Simulation summary

DFT (PBEsol) gives AgCoO$_2$ (R$\bar{3}$m, No. 166) (+1.5% [0001]/[11$\bar{2}$0] shear strain) a lowest optical phonon at the zone centre (negative if imaginary) of 89.53 cm⁻¹.

PET-OMAD-S+D3(BJ) (machine-learned potential) gives PbSnO2 (P4/nmm) a lowest optical phonon at the zone centre (negative if imaginary) of 43.93 cm⁻¹.

PET-OMAD-S (machine-learned potential) predicts that Nb2AsP (Cm) (-1% uniaxial strain along [100]) has a volume of 16 Å³ per atom.

SCAN gives SnGe$_2$SiO$_8$ (Cmmm, No. 65) (-1.5% strain along [100], no Poisson relaxation) a calculated smallest direct gap of 2.580 eV.

PET-OMAD-S (machine-learned potential) predicts that ordered Ga$_{0.75}$Al$_{0.25}$P (P$\bar{4}$m2, No. 115) has a volume of 20 Å³ per atom.

GFN1-xTB (tight binding) gives ordered Ge$_{0.3}$Si$_{0.7}$ (Cm, No. 8) ([010] axis strained uniaxially by -1.6%) a volume of 22 Å³ per atom.

DFT (PBE) gives Hf$_2$SnGeO$_8$ (Immm, No. 71) (-2.4% (001) biaxial strain, out-of-plane dimension fixed) a mean electron effective mass of 0.36 electron masses.

PBE0@PBE gives MgGe$_2$ZnO$_4$ (P3m1, No. 156) a calculated band gap of 2.1 eV.

DFT (PBEsol) predicts that Mg$_2$Ti$_3$O$_8$ (P6$_3$mc, No. 186) ([0001] axis strained uniaxially by +1.5%) has an energy relative to the unstrained cell of 1.038 meV/atom and a uniaxial stress, positive in tension of 2.120 GPa.

In experiments on MnB (Pnma), the volume is 8.58 Å³/atom (diffraction). DFT (PBE) predicts that β-MnB (without spin polarization) has a volume of 8 Å³ per atom.

r2SCAN meta-GGA predicts that a sheet of Sn2S3Se (+1.5% uniaxial strain along a shortest lattice vector) has an energy relative to the unstrained cell of 1.844 meV/atom and a uniaxial stress, positive in tension of 1.012 N/m.

GW (G₀W₀@PBE) predicts that YAlO$_3$ (R3m, No. 160) has a calculated smallest direct gap of 5.457 eV.